DFT results

C, sheet, +2.4% biaxial strain in its plane by CHGNet 0.3.0 (machine-learned potential) (remark: without LO-TO splitting) => highest phonon wavenumber at q = 0 (without LO–TO splitting) 1124 cm^-1
BiP3Se2Te4 [Imm2] by DFT (r2SCAN) => DOS near EF (about ±0.2 eV) 0.460 states/eV per atom
ordered HfSn0.5Si0.25Ge0.25O4 [Pmmm], +0.5% strain applied along the [010] axis by PET-OMat-S (machine-learned potential) => energy relative to the unstrained structure 0.259 meV per atom, tension-positive uniaxial stress 1.464 GPa
ReMoW2S8 [P-6m2], shear strain of +4.5% between the [1-100] and [11-20] directions by optB88-vdW => DOS near EF (about ±0.4 eV) 0.273 states/eV per atom
Li2SiO3 [Cmc21] by DFT (LDA) => theoretical lowest direct band-gap energy E_dir 5.678 eV
Pb2GeS2Se [P3m1] by DFT (PBE) => me* 0.20 m0
ScLaO3 [P3m1] by B3LYP => theoretical lowest direct band-gap energy E_dir 5.704 eV; vs experimental value: ScLaO3 (Pnma): band gap 6.0 eV (onset of optical conductivity)
VSe [Fm-3m] by DFT (LDA) (remark: not the ground state) => DOS near EF (about ±0.2 eV) 1.744 states/eV per atom, avg. Fermi velocity vF 2.031 10⁵ m/s, spin polarization ratio near the Fermi energy 78.91 %, max. atomic spin moment ms 2.019 μB, C11 205.5 GPa, C12 31.05 GPa
Cu3Co2 [R-3m], -0.5% (0001) biaxial strain by PET-OMat-S (machine-learned potential) => energy relative to the unstrained structure 0.636 meV per atom, average in-plane normal stress (+ tensile, − compressive) -1.827 GPa
cubic K2SnBr6 [Fm-3m] by GLLB-SC (remark: doubtful) => directional harmonic mean hole mass ⟨1/mh*⟩⁻¹ 1.258 m0
BiNaCl4, 2D sheet by DFT (r2SCAN) => me* 0.60 m0
BaAl2HfO6 [R32] by r²SCAN+rVV10 => formation energy -3.21 eV per atom